DFT-r2SCAN predicts that monoclinic MnAu$_{8}$Cu$_{2}$ (C2/m) has a volume of 16 Å³ per atom.
PET-MAD-S 1.6 (machine-learned potential) gives Y2Cu2In (P4/mbm) a volume of 21 Å³ per atom.
DFT-PBEsol gives rhombohedral TiCo$_{2}$Al$_{2}$ (R3m) (-2% uniaxial deformation along [0001]) a volume of 13 Å³ per atom.
DFT-r2SCAN gives tetragonal Sc$_{5}$GaTe$_{4}$ (I4/m) (under an applied pressure of 2 GPa) a volume of 24 Å³ per atom.
PET-OMat-S (machine-learned potential) predicts that Mn2CoMg (F-43m) has a volume of 13 Å³ per atom.
MACE-MPA-0 (machine-learned potential) predicts that monoclinic Ru$_{4}$Rh$_{3}$Co (Pm) has a volume of 14 Å³ per atom.
DFT-r2SCAN predicts that cubic LuWF$_{6}$ (Fm-3m) has a volume of 18 Å³ per atom.
MACE-MPA-0 (machine-learned potential) gives Ti9Al3C2N (P-3m1) (-2.4% biaxial strain in the (10-10) plane) a volume of 14 Å³ per atom.
HISS gives orthorhombic Ru$_{2}$AgCu$_{3}$ (Amm2) (+1.5% uniaxial deformation along [001]) a volume of 14 Å³ per atom.
DFT-r2SCAN predicts that rhombohedral Ga$_{7}$P$_{5}$Sb$_{2}$ (R3m) ((10-10) in-plane biaxial strain of +1.5%) has a volume of 23 Å³ per atom.
DFT (LDA) gives LiHfPd2 (Fm-3m) a volume of 15 Å³ per atom.
DFT-r2SCAN predicts that tetragonal ZrTi$_{2}$Si$_{2}$ (P4/mbm) has a volume of 16 Å³ per atom.
DFT-HSE06 gives trigonal Hg$_{3}$Zn$_{3}$Se$_{5}$Te (P3m1) a volume of 27 Å³ per atom.
DFT-PBEsol gives orthorhombic VCoSi (Pnma) ((010) in-plane biaxial strain of +2%) a volume of 12 Å³ per atom. Experimentally, unstrained VCoSi (Pnma) has a volume of 12.23 Å³/atom (293 K, diffraction).
PET-OMat-S (machine-learned potential) gives tetragonal IrPd$_{5}$Si$_{3}$ (I-4m2) a volume of 15 Å³ per atom.
CHGNet 0.3.0+D3(BJ) (machine-learned potential) gives urea (CH4N2O) (P-421m) (at 6 GPa) a volume of 7 Å³ per atom. In the lab, CH4N2O (P-421m) at ambient pressure shows a volume of 9.11 Å³/atom (293 K, diffraction).
DFT-PBEsol predicts that orthorhombic Ti$_{5}$Ni$_{3}$Pd$_{3}$Al (Imm2) (under an applied pressure of 9 GPa) has a volume of 13 Å³ per atom.
DFT-HSE06 gives orthorhombic iron disilicide ((100) in-plane biaxial strain of +1.5%) a volume of 12 Å³ per atom. In the lab, unstrained FeSi2 (Cmce) shows a volume of 12.54 Å³/atom (diffraction).
OFR2 gives trigonal InGa$_{5}$AsSb$_{5}$ (P3m1) a volume of 28 Å³ per atom.
DFT-r2SCAN predicts that Pb2ScBiO6 (R-3) (-0.75% uniaxial strain along [0001]) has a volume of 14 Å³ per atom.
DFT-r2SCAN predicts that orthorhombic In$_{2}$Ga$_{3}$As$_{2}$Bi$_{3}$ (Imm2) ((001) in-plane biaxial strain of +1.5%) has a volume of 31 Å³ per atom.
BEEF-vdW predicts that orthorhombic Ta$_{2}$Ni$_{5}$Pd$_{5}$ (Pmmm) (-3% uniaxial deformation along [010]) has a volume of 14 Å³ per atom.
PET-OMAD-S+D3(BJ) (machine-learned potential) predicts that monoclinic As$_{3}$N$_{5}$ (C2/c) has a volume of 15 Å³ per atom.
DFT-PBEsol predicts that monoclinic GeSi$_{13}$ (Cm) has a volume of 20 Å³ per atom.
DFT-PBEsol gives LiSeAsS (Cm) (+0.5% biaxial strain in the (100) plane) a volume of 20 Å³ per atom.
DFT-HSE06 gives tetragonal AgAlPbSe$_{4}$ (I-4) a volume of 29 Å³ per atom.
DFT-r2SCAN gives monoclinic HfScCu$_{2}$Si$_{2}$ (P2$_{1}$/m) a volume of 15 Å³ per atom.
DFT (LDA) predicts that tetragonal CuZrP$_{2}$ (P4/nmm) (under an applied pressure of 1.5 GPa) has a volume of 14 Å³ per atom.
DFT-PBEsol gives monoclinic Ba$_{3}$CaLa$_{2}$N$_{4}$ (Pm) (under an applied pressure of 4.5 GPa) a volume of 22 Å³ per atom.
DFT-r2SCAN gives trigonal Mg$_{3}$Cd$_{2}$ZnS$_{6}$ (P3m1) a volume of 23 Å³ per atom.
DFT-PBEsol gives orthorhombic BaCu$_{4}$Se$_{3}$ (Cmcm) ((100) in-plane biaxial strain of -1.5%) a volume of 19 Å³ per atom.
PET-MAD-S 1.6+D3(BJ) (machine-learned potential) gives tetragonal Al$_{7}$PSb$_{6}$ (I-4m2) (+1.5% uniaxial deformation along [100]) a volume of 28 Å³ per atom.